First-principles data

1. La2AgIn3 (#8): r2SCAN E_form -0.61 eV atom⁻¹
2. C14H8Cd3N10S6 (#2): r2SCAN+rVV10 volume 14.8 Å^3/atom [experiment: volume = 15.24 Å³/atom (293 K, diffraction)]
3. Y4PtAl (#216): r2SCAN interband ε_2 at 0.5 eV 62, interband ε_2 at 0.75 eV 36, interband ε_2 at 1 eV 35, interband ε_2 at 1.25 eV 29, interband ε_2 at 1.5 eV 24, interband ε_2 at 2 eV 20
4. BaCO3 (barium carbonate) (#160): r2SCAN hole effective mass in the ab plane 2.0 m_0, effective mass of holes in the c direction 9.0 m_0
5. CuCoS4 (#10): r2SCAN Cu 3d PDOS per atom integrated over occupied states 9.6, centroid of the occupied Cu 3d PDOS (E_F = 0) -2.78 eV, Co 3d PDOS per atom integrated over occupied states 7.7, centroid of the occupied Co 3d PDOS (E_F = 0) -2.06 eV, S 3p PDOS per atom integrated over occupied states 4.4, centroid of the occupied S 3p PDOS (E_F = 0) -4.81 eV
6. TlBa2YO5 (#36): HSE06 computed direct band gap 2.49 eV, computed band-gap energy (incl. SOC) 2.49 eV, computed minimum vertical band gap in the presence of SOC 2.49 eV
7. HfTi2Zn3 (P-3m1): r2SCAN ⟨q_Bader⟩(Hf) 1.09 e, ⟨q_Bader⟩(Ti) 1.07 e, ⟨q_Bader⟩(Zn) -1.08 e
8. TlInGeCl6 (#149): r2SCAN+rVV10 shifted to the HSE06 gap n(0) 1.94, electronic part of the relative permittivity (ε_el) 3.75, index of refraction at 589 nm 2.00, Δn (long-wavelength limit) 0.011, birefringence at 589 nm 0.011, V-number 21